Simulation summary

Compound & Space group & Case & measured & Theory & V/N [A^3/atom] \\
\hline
Hf$_{2}$CsN$_{3}$ & P$\bar{3}$m1, #164 & - & - & r2SCAN & 15.2 \\
Sr$_{3}$Ca$_{3}$As$_{4}$P$_{2}$ & P$\bar{6}$2m, #189 & - & - & r2SCAN & 27.8 \\
BaSi$_{2}$ & P6$_{3}$/mmc, #194 & - & BaSi2 (P-3m1): volume 25.20 Å³/atom (diffraction) & PET-OMat-S (machine-learned potential) & 25.6 \\
SnNi$_{3}$N & Pm$\bar{3}$m, #221 & +1.5% biaxial strain in the (111) plane & - & LAK & 12.3 \\
PtAu2Cu & Cmmm & - & - & MS-PBEl & 15.2 \\
RhIrTi$_{2}$ & Fm$\bar{3}$m, #225 & - & - & r2SCAN & 14.8 \\
SnIn$_{2}$Se & I$\bar{4}$2d, #122 & - & - & PBEsol & 32.6 \\
ScSe & P6$_{3}$/mmc, #194 & - & ScSe (Fm-3m): volume 20.09 Å³/atom (diffraction) & PBEsol & 19.9 \\
Au$_{4}$CaP$_{2}$ & R$\bar{3}$m, #166 & - & - & HSE12 & 19.0 \\
Sn$_{2}$ZrHf$_{3}$ & P$\bar{4}$m2, #115 & - & - & PET-OMAD-S (machine-learned potential) & 22.0 \\
SrCaSb & I4/mmm & at 6 GPa & - & vdW-DF-C09 & 29.2 \\
NiSrSi$_{3}$ & Fmm2, #42 & - & - & MACE-MPA-0 (machine-learned potential) & 17.5 \\
ZrCs$_{2}$F$_{6}$ & P$\bar{3}$m1, #164 & - & volume 19.81 Å³/atom (diffraction) & MACE-MPA-0 (machine-learned potential) & 21.7 \\
CdMgSe$_{2}$ & R3m, #160 & - & - & r2SCAN & 27.5 \\
delafossite CuCoO2 & R-3m & - & volume 10.05 Å³/atom (diffraction) & PBEsol & 9.7 \\
pyrite TiO$_{2}$ & - & - & TiO2 (P42/mnm): volume 10.38 Å³/atom (diffraction) & vdW-DF3-opt2 & 9.6 \\